Simulation summary

We ran r2SCAN on Y2SiCrO8 (space group I-4) (at 6 GPa) and found that its a-axis lattice constant is 4.903 Å, its lattice constant c is 10.97 Å, its mass density is 4.861 g cm⁻³, its mean nearest-neighbour (NN) spacing is 1.764 Å, its shortest Si–X distance (X in the first shell) is 1.647 Å and its longest Si bond length in the first coordination shell is 1.647 Å. We ran r2SCAN on Ba2Ga3Al4Ge (space group P-4m2) (+1.5% biaxial strain in the (001) plane) and found that its atomic volume is 23 Å^3/atom. When Mg2AgAl (space group P63/mmc) is calculated with SevenNet-l3i5 (machine-learned potential), the lowest zone-center optical phonon frequency (negative if imaginary) is 28.59 1/cm. When HfW2S8 (space group P-3m1) is calculated with PET-OMAD-S+D3(BJ) (machine-learned potential), the lowest zone-center optical phonon frequency (negative if imaginary) is 44.28 1/cm. We ran HSE06 on In6WO12 (space group R-3) (+0.8% biaxial strain in the (10-10) plane) and found that its lattice constant c is 9.020 Å, its mass density is 7.499 g cm⁻³, its mean nearest-neighbour (NN) spacing is 2.018 Å, its shortest In–X distance (X in the first shell) is 2.067 Å, its longest In bond length in the first coordination shell is 2.306 Å and its strain component in the direction normal to (10-10) is -0.832 %. As measured, unstrained In6WO12 (rhombohedral, R-3) has a = 9.48, c = 8.941 Å (powder, X-ray diffraction). We ran r2SCAN+rVV10 on Sn3Si3C4Ge2 (space group P3m1) and found that its a-axis lattice constant is 3.359 Å, its lattice constant c is 20.53 Å, its mass density is 5.244 g cm⁻³, its mean nearest-neighbour (NN) spacing is 2.065 Å, its shortest Sn–X distance (X in the first shell) is 2.087 Å and its longest Sn bond length in the first coordination shell is 2.263 Å. We ran PBEsol on WCoGe (space group Pnma) (on the lattice of TiCoGe) and found that its theoretical band gap is 0.0 eV. We ran revTPSS on SnPt2STe4Se (space group Cm) (+3% shear strain between [001] and [010]) and found that its D(E) averaged from about 0.2 eV below to about 0.2 eV above EF is 0.195 states/eV per atom. When NaHg2LaP2 (space group P-3m1) is calculated with HSE06, the theoretical band gap is 0.0 eV. When CaPdPO6 (space group P312) (-3.6% biaxial strain in the (0001) plane, other dimensions held) is calculated with HSE06, the theoretical band gap is 0.0 eV. When FeSi2 (space group Cmce) (-3% biaxial strain in the (010) plane, other dimensions held) is calculated with DSH, the theoretical smallest direct gap is 1.676 eV. When unstrained FeSi2 (beta-FeSi2, Cmce) is measured, the smallest direct gap is 0.89 eV (single crystal, 80 K, photoconductivity). When Al2Se5 (space group C2/m) (at 4.5 GPa) is calculated with r2SCAN+D3(BJ), the atomic volume is 22 Å^3/atom.